Computed values

At the PET-OMat-S (machine-learned potential) level, post-perovskite Fe2O3 [Cmcm] (+2.4% biaxial strain in the (010) plane, other dimensions held) shows a strain energy E_s of 14.31 meV per atom and a mean in-plane stress σ_∥ (positive = tensile) of 9.136 GPa.
According to DFT (r2SCAN), monoclinic Ni5AgCu4Bi2 [#8] has a formation energy of 0.24 eV per atom.
At the PET-OMat-S (machine-learned potential) level, TaRh2Co [Ama2] shows a lowest ω_opt(Γ) (< 0 if imaginary) of 87.43 1/cm.
According to DFT (r2SCAN), orthorhombic YPdGeSi [#63] has a cell volume per atom of 18.7 Å³ per atom.
According to PBEsol+DMFT, monoclinic Hf2VSe4Te2 [#12] (at 1.5 GPa) has a largest paramagnetic-state d-shell local moment at long times of 1.765 μ_B, a maximum short-time (τ = 0) d-shell moment of 2.331 μ_B and an effective mass enhancement of 2.520.
According to SevenNet-l3i5 (machine-learned potential), cubic VRuCoGa [#216] has a bulk elastic modulus of 216 GPa.
According to DFT (PBEsol), cubic HfBi [#198] has an isotropic Poisson ratio (VRH) of 0.308, a longitudinal acoustic velocity (polycrystalline average) of 3.476 km/s, a transverse acoustic velocity v_T in polycrystalline form of 1.832 km/s and a Debye temperature from elastic wave velocities of 213.6 K.
According to DFT (r2SCAN), tetragonal MgY2Cu2 [#127] has a cell volume per atom of 21.6 Å³ per atom. In experiments on it, the volume is 21.76 Å³/atom (diffraction).
At the DFT (PBEsol) level, MoPt4Ni4 [I4/mmm] shows a formation energy of -0.11 eV per atom.
According to DFT (r2SCAN), monoclinic Nb2NiAs [#11] has a bulk elastic modulus of 206 GPa.
According to r2SCAN+rVV10, SiGeO4 [P-3m1] has a formation energy of -2.22 eV per atom.
At the rVV10 level, monoclinic C16Co3CrNO14 [#11] (at 6 GPa) (remark: doubtful: the cell isn't fully relaxed) shows a calculated minimum direct band gap of 1.523 eV.
According to DFT (r2SCAN), tetragonal Hg3Sn2Se5 [#139] has a cell volume per atom of 24.9 Å³ per atom.
At the PET-OMat-S (machine-learned potential) level, monoclinic Au3AgSn3 [#8] (remark: without LO-TO splitting) shows an ω_max(Γ) of 150 1/cm.
According to DFT (PBEsol), tetragonal TiFe3Al2 [#123] (-2.4% biaxial strain in the (001) plane) has a calculated band gap E_g of 0.00 eV.
According to DFT (LDA), tetragonal V3NbFe2 [#123] has a formation energy of -0.08 eV per atom.
At the MACE-MPA-0 (machine-learned potential) level, tetragonal Li2ZnSnS4 [#112] shows a cell volume per atom of 21.7 Å³ per atom.
At the rMGGAC level, Fe6SiGe [P4/mmm] (spins alternating (100) planes) shows a magnetic moment of 0.07 Bohr magnetons per atom.
At the rMS-RPBEl level, orthorhombic Rb2Ag2HfS4 [#21] shows an average electron effective mass of 0.40 m_e.
According to hybrid DFT (HSE06), monoclinic BaMnBi2O8 [#12] has a maximum spin magnetic moment on a single atom of 2.929 μ_B.
At the DFT (PBEsol) level, cubic CdSe [#217] (on the lattice of HgSe) shows a calculated band gap E_g of 0.91 eV. When unstrained CdSe (phase not stated) is measured, the band gap is 1.73 eV (bulk macrocrystals).
At the DFT (r2SCAN) level, tetragonal Ti12Cu3Ni [#139] (-1% uniaxial strain along [110]) shows a DOS within ~0.4 eV of E_F of 1.014 states/eV per atom, a strain energy E_s of 0.463 meV per atom and a longitudinal stress in uniaxial tension (+) or compression (−) of -0.986 GPa.
At the r2SCAN+rVV10 level, orthorhombic Cu2GeSSe2 [#36] shows an average electron effective mass of 0.07 m_e.
At the hybrid DFT (HSE06) level, C6H8Br2N2Ni [P2/c] (on the lattice of C6H8Cl2N2Ni) shows a calculated band gap E_g of 3.46 eV.